MACE-MPA-0 (machine-learned potential) gives tetragonal AlHf4P [No. 97] (remark: without LO-TO splitting) a highest phonon wavenumber at q = 0 (without LO–TO splitting) of 233 1/cm.
SevenNet-l3i5 (machine-learned potential) gives Zr3Mn2Au [P4/mmm] (remark: without LO-TO splitting) a highest phonon wavenumber at q = 0 (without LO–TO splitting) of 222 1/cm.
MACE-MPA-0 (machine-learned potential) predicts that orthorhombic Pd8PtSn2 [No. 71] (remark: without LO-TO splitting) has a highest phonon wavenumber at q = 0 (without LO–TO splitting) of 189 1/cm.
PET-MAD-S 1.6 (machine-learned potential) gives monoclinic ClHfSe2Tl [No. 11] (remark: without LO-TO splitting) a highest phonon wavenumber at q = 0 (without LO–TO splitting) of 290 1/cm.
SevenNet-l3i5 (machine-learned potential) gives tetragonal ScV2 [No. 139] (remark: without LO-TO splitting) a highest phonon wavenumber at q = 0 (without LO–TO splitting) of 235 1/cm.
PBEsol predicts that orthorhombic AlCoTi [No. 63] (remark: without LO-TO splitting) has a highest phonon wavenumber at q = 0 (without LO–TO splitting) of 370 1/cm.
PET-OMat-S (machine-learned potential) predicts that monoclinic Co2FeNi2Pt5 [No. 10] (remark: without LO-TO splitting) has a highest phonon wavenumber at q = 0 (without LO–TO splitting) of 252 1/cm.
PBEsol predicts that YRhNiB2C [I-4m2] (remark: without LO-TO splitting) has a highest phonon wavenumber at q = 0 (without LO–TO splitting) of 1267 1/cm.
PET-OMAD-S (machine-learned potential) gives rhombohedral Al6CuLa2Si4 [No. 166] (remark: without LO-TO splitting) a highest phonon wavenumber at q = 0 (without LO–TO splitting) of 386 1/cm.
PBEsol gives orthorhombic Al3Ga3Zn2 [No. 71] (remark: without LO-TO splitting) a highest phonon wavenumber at q = 0 (without LO–TO splitting) of 249 1/cm.
PET-OMat-S (machine-learned potential) gives trigonal CTaTi [No. 156] (remark: without LO-TO splitting) a highest phonon wavenumber at q = 0 (without LO–TO splitting) of 614 1/cm.
r2SCAN gives MgSeO4 [I-4] (remark: without LO-TO splitting) a highest phonon wavenumber at q = 0 (without LO–TO splitting) of 915 1/cm.
PBEsol gives monoclinic Br5Na3Rb2 [No. 12] (remark: without LO-TO splitting) a highest phonon wavenumber at q = 0 (without LO–TO splitting) of 187 1/cm.
PBEsol gives rhombohedral Hf2MgPt4Zn [No. 166] (remark: without LO-TO splitting) a highest phonon wavenumber at q = 0 (without LO–TO splitting) of 288 1/cm.
PBEsol predicts that tetragonal AsLa2P [No. 123] (remark: without LO-TO splitting) has a highest phonon wavenumber at q = 0 (without LO–TO splitting) of 190 1/cm.
PET-OMAD-S (machine-learned potential) gives MoPt2SiGe2 [Pmc21] (remark: without LO-TO splitting) a highest phonon wavenumber at q = 0 (without LO–TO splitting) of 391 1/cm.
SevenNet-l3i5 (machine-learned potential) gives SrLaAuSTe2 [Cmcm] (remark: without LO-TO splitting) a highest phonon wavenumber at q = 0 (without LO–TO splitting) of 211 1/cm.
PBEsol predicts that orthorhombic Al4CuNi2 [No. 38] (remark: without LO-TO splitting) has a highest phonon wavenumber at q = 0 (without LO–TO splitting) of 349 1/cm.
PET-OMat-S (machine-learned potential) predicts that orthorhombic Ga5NiPdSr [No. 44] (remark: without LO-TO splitting) has a highest phonon wavenumber at q = 0 (without LO–TO splitting) of 295 1/cm.
SevenNet-l3i5 (machine-learned potential) gives Sc2In2GaN5 [C2/m] (remark: without LO-TO splitting) a highest phonon wavenumber at q = 0 (without LO–TO splitting) of 559 1/cm.
SevenNet-0+D3(BJ) (machine-learned potential) gives tetragonal BiInPd2Ti2 [No. 122] (remark: without LO-TO splitting) a highest phonon wavenumber at q = 0 (without LO–TO splitting) of 219 1/cm.
PET-OMat-S (machine-learned potential) predicts that orthorhombic As2BaMgSn [No. 36] (remark: without LO-TO splitting) has a highest phonon wavenumber at q = 0 (without LO–TO splitting) of 254 1/cm.
When FeMoO4 (C2/m) is measured, the highest zone-centre phonon is 926 cm⁻¹ (nanostructure, Raman). PET-OMat-S (machine-learned potential) gives wolframite-type FeMoO4 [P2/c] (remark: without LO-TO splitting) a highest phonon wavenumber at q = 0 (without LO–TO splitting) of 797 1/cm.
MACE-MPA-0 (machine-learned potential) gives monoclinic Al4Co3Cu [No. 10] (remark: without LO-TO splitting) a highest phonon wavenumber at q = 0 (without LO–TO splitting) of 362 1/cm.